Simulation summary

With PBEsol, we obtain for cubic AlBiO3 a theoretical minimum direct band gap of 1.864 eV. With PBEsol, we obtain for a 2D sheet of Mo2S3Se (+0.8% in-plane biaxial strain) a theoretical minimum direct band gap of 1.511 eV. Calculations on Al4AsN3 in P-43m with r2SCAN yield a volume per atom of 13.0 A^3/atom. Calculations on O2Ti-II (-1% biaxial strain parallel to (100)) with LDA yield a distance from O to its farthest first-shell neighbor of 2.052 Å and an out-of-plane strain ε⊥ for the (100) orientation of 1.145 %. As measured, WMoS4 (alloy, P63/mmc) has a smallest direct gap of 1.92 eV (80 K, reflectance). Calculations on WMoS4 in R3m with r²SCAN+rVV10 yield a theoretical minimum direct band gap of 1.683 eV. Experimentally, unstrained O4TiZr (orthorhombic, Pbcn) has a density of 5.06 g/cm³. With PBE, we obtain for O4TiZr in C2/m (-0.5% biaxial strain parallel to (001)) a lattice parameter along the a axis of 10.93 Å, a unit cell dimension b of 3.898 Å, a c lattice constant of 7.853 Å, a volumetric mass density of 4.308 g/cm³, an average nearest-neighbor distance of 1.980 Å and a distance from titanium to the closest atom in its first coordination shell of 1.943 Å. Calculations on Ga3InSb4 in Pmm2 with PBE+D3 yield a volume per atom of 31.2 A^3/atom. Calculations on Ga4Al4As7Sb in Pm (-2% uniaxial strain along [001]) with PBEsol yield a harmonic mean of the directional hole effective masses of 0.141 m0, a strain energy Es of 3.595 meV per atom and a longitudinal stress in uniaxial tension (+) or compression (−) of -2.387 GPa. Calculations on AsGaIn3Sb3 in Pmm2 with PBEsol yield a volume per atom of 31.5 A^3/atom. In the lab, unstrained O3SrTi (cubic perovskite, Pm-3m) shows a highest zone-centre phonon of 546.1 cm⁻¹ (single crystal, 300 K, FTIR reflectivity). Calculations on tausonite (O3SrTi) (uniaxial [001] strain of -1%) with LDA (remark: without LO-TO splitting) yield a top zone-centre optical mode of 582 1/cm. In experiments on CdS (F-43m), the volume is 24.81 Å³/atom (diffraction). Calculations on B1 CdS with LDA yield a volume per atom of 19.2 A^3/atom. When unstrained Li3Sb (Fm-3m) is measured, the volume is 17.64 Å³/atom (diffraction). With PBE, we obtain for cubic Li3Sb (+2.4% biaxial strain parallel to (111)) a volume per atom of 18.4 A^3/atom. With PBEsol, we obtain for Cr2N3V in P-6m2 a theoretical bandgap of 0.00 eV. With PBEsol, we obtain for Pt3PdSi4 in Pm (-1.2% biaxial strain in the (100) plane) a volume per atom of 14.6 A^3/atom. With PET-OMat-S+D3(BJ) (machine-learned potential), we obtain for AlGaIn2N4 in P1 (P1 atomic arrangement with 67% mixed pairs) a heat of formation of -0.47 eV/atom. With MACE-MPA-0 (machine-learned potential), we obtain for Ga3N7Sc3Y in I4mm a minimum optical phonon frequency ω_min at the Γ point (imaginary modes negative) of -291.5 1/cm. Calculations on In2NPSr4 in Amm2 (under uniaxial strain of +2% in the [100] direction, other dimensions fixed) with PBE yield a strain energy Es of 2.341 meV per atom and a longitudinal stress in uniaxial tension (+) or compression (−) of 1.211 GPa. With PBE+U, we obtain for CaCoO10V3 in P-1 a volume per atom of 13.1 A^3/atom. With LDA, we obtain for Ge5Si4Sn in I-4m2 (remark: doubtful: the gap is so narrow that the bands may be inverted) a harmonic mean of the directional hole effective masses of 0.139 m0. Calculations on GeSiTa6 in Pm-3 (+2% biaxial strain parallel to (001)) with r2SCAN yield a theoretical bandgap of 0.00 eV. Calculations on Sr3LaSi8 in R32 with SevenNet-0 (machine-learned potential) yield a minimum optical phonon frequency ω_min at the Γ point (imaginary modes negative) of 25.23 1/cm. With PBE, we obtain for ScGaAl2N4 in Pm (+1.5% biaxial strain in the (010) plane) a conduction-band effective mass of 0.31 m0. Calculations on AlGaN2 in P3m1 with GW (G0W0@PBE) yield a theoretical minimum direct band gap of 4.062 eV. Calculations on O4SiSn in Cmmm (in the unit cell of SnGeO4) with GW (G0W0@PBEsol) yield a theoretical minimum direct band gap of 2.279 eV. With vdW-DF-cx, we obtain for C2N2Nb3Ta in I4/mmm (under biaxial strain of -1.5% in the (001) plane, other dimensions fixed) a density of states N(E) averaged over approximately EF ± 0.2 eV of 0.401 states/eV per atom. Calculations on Nb3W2Si3 in P63/mcm with MACE-MPA-0 (machine-learned potential) yield a heat of formation of -0.43 eV/atom. With PBEsol, we obtain for YSc2InN4 in I-4m2 (+0.75% biaxial strain in the (001) plane) a volume per atom of 12.5 A^3/atom. With PBE, we obtain for Al2LuO6Sc in I-42m a volumetric mass density of 6.311 g/cm³, an average nearest-neighbor distance of 1.936 Å, a lattice parameter along the a axis of 5.176 Å, a c lattice constant of 7.266 Å and an average of the 12 shortest interatomic distances from the Sc site of 2.597 Å. With PBEsol, we obtain for Mg2Cd3Zn3O8 in P3m1 (+2.4% uniaxial strain along [0001]) (remark: doubtful: the gap is so narrow that the bands may be inverted) a conduction-band effective mass of 0.12 m0. With CHGNet 0.3.0 (machine-learned potential), we obtain for O4TaTi in R-3m (remark: without LO-TO splitting) a top zone-centre optical mode of 568 1/cm. Calculations on Fe2SSe in P2_1/m (uniaxial [100] strain of -2%) with PBEsol (remark: doubtful) yield a density of states N(E) averaged over approximately EF ± 0.2 eV of 0.406 states/eV per atom. Calculations on GeSb2Se2Te2 in Imm2 (at 1 GPa) with PET-MAD-S 1.6 (machine-learned potential) yield a volume per atom of 29.4 A^3/atom.